Computed values

Formula & Space group & Method & Remark & Heat of formation [eV/atom] & lab value \\
\hline
Ta2SnO6 & C2/m & DFT-HSE06 & - & -2.53 & - \\
In5P4Sb & Imm2 & DFT-r2SCAN & - & -0.32 & - \\
trigonal MgScCu$_{2}$Ga$_{2}$ & P-3m1 & DFT-HSE06 & doubtful: it includes the strain energy of another functional's geometry & -0.39 & - \\
Ca2LaFe3O9 & P-3m1 & vdW-DF-C09 & doubtful: it includes the strain energy of another functional's geometry & -2.46 & - \\
orthorhombic Ta$_{2}$Ru$_{5}$Rh & Amm2 & r2SCAN+SOC & doubtful: it includes the strain energy of another functional's geometry & -0.27 & - \\
monoclinic Sn$_{3}$S$_{5}$Se & Cm & DFT (LDA) & doubtful: it includes the strain energy of another functional's geometry & -0.48 & - \\
orthorhombic Au$_{4}$Ag$_{3}$ & Immm & PET-OMAD-S (machine-learned potential) & - & -0.05 & - \\
tetragonal Li$_{2}$TlICl$_{2}$ & I-42m & WC & - & -1.46 & - \\
monoclinic Ba$_{2}$SrSn$_{2}$Sb$_{4}$ & C2/m & DFT (LDA) & doubtful: it includes the strain energy of another functional's geometry & -0.72 & - \\
TaPd3 & Pmmn & DFT-PBEsol & - & -0.51 & TaPd3 (I4/mmm): formation enthalpy -144.4 kJ/mol (direct synthesis calorimetry at 1473 K) \\
tetragonal Sr$_{2}$TiPd$_{3}$As$_{4}$ & P-4m2 & WC & doubtful: it includes the strain energy of another functional's geometry & -0.89 & - \\
monoclinic Ga$_{5}$PAs$_{3}$Sb & Cm & SG4 & doubtful: it includes the strain energy of another functional's geometry & -0.23 & - \\